Simulation summary

crystal & symmetry & case & method & remark & result & lab value \\
\hline
SnWO5 & C2, No. 5 & Al-for-Sn substitution, sublattice concentration 1/4 & DFT-PBEsol & - & total spin magnetic moment of the cell 1 Bohr magnetons; max. atomic spin moment ms 0.361 Bohr magnetons & - \\
CaMg2S3 & Immm, No. 71 & - & DFT (LDA) & - & relative permittivity εr (electronic contribution, averaged over directions) 5.510; orientationally averaged refractive index in the long-wavelength limit 2.347 & - \\
LaSc3Al8 & Cm, No. 8 & neutral Sc vacancy defect (next to 12 Al and 4 Sc), 36-atom host supercell, chemical potentials taken from the elemental phases & DFT-r2SCAN & - & formation energy 2.6 eV & - \\
CaPt2AlSi(100) slab & P4/nmm, No. 129 & film thickness 4.1 Å & DFT-HSE06 & doubtful: it includes the strain energy of another functional's geometry & surface energy γ 1.2 J m-2 & - \\
spinel cadmium aluminate & - & - & DFT-HSE06 & - & formation energy -2.5 eV per atom & formation enthalpy = -1917 kJ/mol (298 K, Kubaschewski's thermochemical tables) \\
In2CoNiSb2(11-20) slab & R3m, No. 160 & film thickness 4.3 Å & DFT-r2SCAN & - & average nearest-neighbor distance 2.572 angstrom; slab thickness between the outermost nuclei 2.457 angstrom; minimum atomic pair distance r_min 2.520 angstrom & - \\
BaPbSn2O6 & Pmm2 & K substituting for Ba, 1 in 4 & DFT-HSE06 & doubtful: it includes the strain energy of another functional's geometry & energy of substitution 5.4 eV & - \\
Sr2IrGe(010) slab & Amm2, No. 38 & film thickness 11.8 Å & vdW-DF2 & - & workfunction 3.4 eV & - \\
Y2AgCu4Ga3 & C222 & Sn substituting for Ga (4-fold site), 1 in 9 & DFT-HSE06 & doubtful: it includes the strain energy of another functional's geometry & energy of substitution -0.2 eV & - \\
TaWS2Se2 & R3m, No. 160 & As-for-S substitution (next to 3 W), 25% As-doped & r²SCAN+D3(BJ) & - & N(E) within ~0.4 eV of EF 0.524 states/eV per atom & - \\
Np2Pd2In & P4/mbm, No. 127 & Cd-for-In substitution, sublattice concentration 1/6 & rVV10 & not the ground state; doubtful: the cells may be in different spin or electronic states, so their differences needn't come from the stated change & N(E) within ~0.4 eV of EF 1.907 states/eV per atom; DOS spin polarization near EF 66.37 %; total spin magnetic moment of the cell 46.19 Bohr magnetons & - \\
GaAl3As2Sb2(11-20) slab & P3m1, No. 156 & film thickness 6.3 Å & DFT-r2SCAN & - & surface energy γ 0.6 J m-2 & - \\
Zr2S3 & R-3, No. 148 & neutral H interstitial defect, simulation box of 40 atoms & DFT-r2SCAN & - & N(E) within ~0.4 eV of EF 0.406 states/eV per atom & - \\
K2NaRhF6 & Fm-3m, No. 225 & - & HISS & - & calculated band gap Eg 5.9 eV & - \\
SrY2F8(001) slab & C2, No. 5 & film thickness 5.1 Å & r²SCAN+SOC & doubtful: it includes the strain energy of another functional's geometry & surface energy γ 0.6 J m-2 & - \\
ZrCu5Al7 & C2, No. 5 & neutral Zr-on-Al antisite (next to 9 Al, 4 Cu and 1 Zr), simulation box of 26 atoms & DFT-r2SCAN & - & N(E) within ~0.4 eV of EF 0.313 states/eV per atom & - \\